First-principles data

1. orthorhombic AgAlTa (space group Imma, no. 74): HSEsol volume 15.9 Å³ per atom
2. monoclinic NiTa5 (space group P2/m, no. 10): MACE-MPA-0 (machine-learned potential) volume 17.0 Å³ per atom
3. monoclinic AlCdCuS3 (space group Cm, no. 8): PBEsol volume 20.0 Å³ per atom
4. 4H-Ge (space group P63/mmc), started as P63/mmc: LDA volume 22.6 Å³ per atom; vs measured: Ge (Fd-3m): volume 22.63 Å³/atom (298 K, diffraction)
5. MgHgPb2P4 (space group I-4): r2SCAN volume 26.7 Å³ per atom
6. trigonal As2Cu2Hf (space group P-3m1, no. 164): r2SCAN-L volume 17.1 Å³ per atom
7. tetragonal Ga2InN4Y (space group I-4, no. 82), under biaxial strain of -3.6% in the (001) plane: PET-OMat-S (machine-learned potential) volume 13.9 Å³ per atom
8. trigonal Mn2S6Ti (space group P-3m1, no. 164): rVV10 volume 18.6 Å³ per atom
9. monoclinic Rb2S2ScSe2Y (space group P2/m, no. 10): HSE06 volume 27.6 Å³ per atom
10. PbGeAs2 (space group I-42d): r2SCAN volume 26.6 Å³ per atom
11. monoclinic InSb3SeTe5 (space group Pm, no. 6): PET-OMat-S+D3(BJ) (machine-learned potential) volume 30.2 Å³ per atom
12. monoclinic HfK2Se2SnTe2 (space group P2/m, no. 10): mBEEF volume 31.7 Å³ per atom
13. monoclinic Cd2PbSe4Zn (space group Pm, no. 6), under biaxial strain of +1.2% in the (001) plane: HSE06 volume 29.5 Å³ per atom
14. orthorhombic AlSiTi (space group Cmcm, no. 63): HSE06 volume 14.8 Å³ per atom
15. orthorhombic MgPb2S3 (space group Immm, no. 71): PBEsol volume 23.1 Å³ per atom
16. tetragonal Rh2RuZn (space group P4/mmm, no. 123): mBEEF volume 13.4 Å³ per atom